rocksalt SmS (Fm-3m), 4f electrons treated as valence by PBE0 -> bulk modulus B 50 GPa; vs experiment: bulk modulus 47 GPa (cubic)
trirutile-type Ta2MgO6 by r2SCAN -> low-frequency dielectric constant 29.3; vs experiment: static permittivity 30.3 (ceramic, microwave frequency)
zincblende AlP (F-43m) by r2SCANh (remark: of the electrons alone, at long wavelengths) -> refr. index 2.66, birefringence 0.000; vs experiment: refractive index 2.85 (at 630 nm)
Be3Mn4Si3O12S (P-43n) by HSEsol (remark: in its own antiferromagnetic order) -> magnetic moment per atom 0.00 μB/atom
InBiBa2S5 (Cmc21), geometry optimized at the r²SCAN+rVV10 level by r2SCANh -> theoretical VBM–CBM gap 2.35 eV; vs experiment: optical gap 1.55 eV (powder, 298 K, diffuse reflectance)
LiCa3OsO6 (R-3c) by LAK -> mean atomic volume 12.4 Å³/atom; vs experiment: volume 12.17 Å³/atom (290 K, diffraction)
perovskite KMgF3 (Pm-3m) by r2SCAN0 -> low-frequency dielectric constant 6.0; vs experiment: static permittivity 5.98
CdK3B5O10 (P21/c), structure relaxed at the r²SCAN level by CAM-B3LYP -> theoretical smallest direct band-gap energy E_g,dir 8.83 eV
huntite-type GdFe3B4O12 by vdW-DF2 -> unit-cell edge length a 9.749 Å, cell length c 7.817 Å; vs experiment: a = 9.52, c = 7.544 Å (trigonal huntite type, single crystal, 293 K, hexagonal setting, single-crystal X-ray diffraction)
B2 RhY by PBE -> formation energy -0.83 eV per atom; vs experiment: formation enthalpy -152 kJ/mol
rutile SnO2 (P42/mnm), on the r2SCAN structure by G₀W₀@r2SCAN -> theoretical smallest direct band-gap energy E_g,dir 3.31 eV; vs experiment: band gap 3.6 eV (n-type)
C14 Mn2Sc (P63/mmc) by PBE0 -> magnetic moment per atom 0.00 μB/atom